First-principles data

With SevenNet-l3i5 (machine-learned potential), we obtain for pyrochlore Hf2La2O7 (Fd-3m) a volume of 14.3 A^3/atom.
With PET-MAD-S 1.6+D3(BJ) (machine-learned potential), we obtain for tetragonal Na3H2At (I4/mmm) (under biaxial strain of +1% in the (001) plane) a volume of 20.7 A^3/atom.
With rev-vdW-DF2, we obtain for tetragonal AlGaInBAs4 (I-4) a volume of 22.2 A^3/atom.
Calculations on rhombohedral Hg4BeSSe4 (R3m) with DFT (r2SCAN) yield a volume of 26.3 A^3/atom.
When unstrained V2O3 (R-3c) is measured, the volume is 9.86 Å³/atom (diffraction). Calculations on corundum-type V2O3 (R-3c) (-2.4% biaxial strain in the (10-10) plane) with hybrid DFT (HSE06) yield a volume of 9.9 A^3/atom.
With MACE-MPA-0 (machine-learned potential), we obtain for trigonal Ba2SeH2 (P-3m1) a volume of 27.7 A^3/atom.
Calculations on tetragonal PtIr2Ti3 (P4/mmm) (under biaxial strain of +1.2% in the (001) plane) with HISS+SOC yield a volume of 15.0 A^3/atom.
With N12, we obtain for tetragonal ordered LaCoSn0.5Si0.5 (P4mm) a volume of 20.8 A^3/atom.
Calculations on tetragonal Ni5SiAs (P4/mmm) with SevenNet-l3i5 (machine-learned potential) yield a volume of 12.0 A^3/atom.
Calculations on Pt3TeSSe4 (P3m1) (+1% biaxial strain in the (0001) plane) with rVV10 yield a volume of 22.1 A^3/atom.
In experiments on unstrained Ni2SiO4 (Fd-3m), the volume is 9.30 Å³/atom (296 K, diffraction). Calculations on γ-Ni2SiO4 (under biaxial strain of -0.8% in the (110) plane) with Hartree-Fock yield a volume of 9.4 A^3/atom.
Calculations on In5P4As (I-4m2) with DFT (PBEsol) yield a volume of 25.9 A^3/atom.
With PET-MAD-S 1.6 (machine-learned potential), we obtain for Ti5Ru (P4/mmm) a volume of 16.5 A^3/atom.
Calculations on orthorhombic TiAgNaRb2S4 (C222) with MACE-MPA-0+D3(BJ) (machine-learned potential) yield a volume of 27.6 A^3/atom.
Calculations on tetragonal ordered AlSb0.5As0.5 (P-4m2) (3/3 superlattice) with DFT (PBEsol) yield a volume of 25.9 A^3/atom.
Calculations on ZnTlAlSe3Te (P1) (-0.5% biaxial strain in the (001) plane) with DFT (PBEsol) yield a volume of 26.8 A^3/atom.